DFT results

* manganese tantalum oxide (Mn3Ta2O8) (space group I41/a, no. 88): revPBE cell volume per atom 12.7 Å³ per atom; vs measured: volume = 11.81 Å³/atom (100 K, diffraction)
* α-AuTi: HSE cell volume per atom 16.7 Å³ per atom; vs measured: AuTi (Pm-3m): volume = 17.23 Å³/atom (diffraction)
* spinel Ni3S4: GGA-PBEsol cell volume per atom 14.4 Å³ per atom; vs measured: volume = 16.05 Å³/atom (diffraction)
* indium chloride (InCl3) (space group C2/m, no. 12): vdW-DF-cx cell volume per atom 27.2 Å³ per atom
* Nb2CAs MAX phase: PBE0 cell volume per atom 14.1 Å³ per atom
* demicheleite-(Cl) (BiSCl): r2SCAN+D3 cell volume per atom 25.8 Å³ per atom; vs measured: volume = 25.79 Å³/atom (diffraction)
* K2HgC4N4 (space group Fd-3m, no. 227): rVV10 cell volume per atom 23.7 Å³ per atom; vs measured: volume = 23.61 Å³/atom (diffraction)
* NaCaB5O6(OH)6·5H2O (space group P-1, no. 2): vdW-DF3-opt2 cell volume per atom 8.3 Å³ per atom; vs measured: volume = 8.61 Å³/atom (diffraction)
* scheelite-type KIO4: DFT-LDA cell volume per atom 15.6 Å³ per atom; vs measured: volume = 17.49 Å³/atom (diffraction)
* Ho2Ba3P4S16 (space group Pbcn, no. 60): SCAN cell volume per atom 25.0 Å³ per atom; vs measured: volume = 24.58 Å³/atom (293 K, diffraction)
* SrNa2GeS4 (space group R3c, no. 161): BEEF-vdW cell volume per atom 24.1 Å³ per atom; vs measured: volume = 23.15 Å³/atom (296 K, diffraction)
* L12 Cu3Au (space group Pm-3m): vdW-DF2 cell volume per atom 15.1 Å³ per atom; vs measured: volume = 13.08 Å³/atom (diffraction)
* Pd-Pb compound Pd3Pb (space group Pm-3m, no. 221): PET-OMat (a learned potential that was trained on PBE), at its own relaxed structure and not DFT's cell volume per atom 17.4 Å³ per atom; vs measured: volume = 16.16 Å³/atom (diffraction)
* Pb2MnO4 (space group P-421c): r2SCAN+U cell volume per atom 15.3 Å³ per atom; vs measured: volume = 14.98 Å³/atom (diffraction)
* Na3Li(SO4)2·6H2O (space group R3c, no. 161): vdW-DF2 cell volume per atom 10.0 Å³ per atom
* cubic SrF2 (space group Fm-3m, no. 225): B3LYP cell volume per atom 16.7 Å³ per atom; vs measured: volume = 16.26 Å³/atom (diffraction)
* CsCl-type AuTm (space group Pm-3m, no. 221): DFT-LDA cell volume per atom 20.6 Å³ per atom; vs measured: volume = 21.73 Å³/atom (diffraction)
* europium bismuth tungsten oxide (EuBiW2O9) (space group Pnma, no. 62): PBE0 cell volume per atom 14.1 Å³ per atom; vs measured: volume = 13.99 Å³/atom (293 K, diffraction)
* SrHI3O9 (space group P21/c): r2SCAN0 cell volume per atom 14.8 Å³ per atom
* iron arsenide (Fe2As) (space group P4/nmm, no. 129): r2SCAN+D3 cell volume per atom 13.7 Å³ per atom; vs measured: volume = 13.10 Å³/atom (diffraction)
* Pb4V2O21Se6 (space group Fdd2, no. 43): revTPSS cell volume per atom 15.5 Å³ per atom; vs measured: volume = 15.07 Å³/atom (296 K, diffraction)
* Na2In2GeSe6 (space group Cc): GGA-PBEsol cell volume per atom 28.6 Å³ per atom; vs measured: volume = 28.33 Å³/atom (293 K, diffraction)
* CoSn-type PbRh: revPBE+D3 cell volume per atom 20.6 Å³ per atom; vs measured: volume = 20.61 Å³/atom (diffraction)
* Cr3Si-type AlMo3: r2SCAN+rVV10 cell volume per atom 15.0 Å³ per atom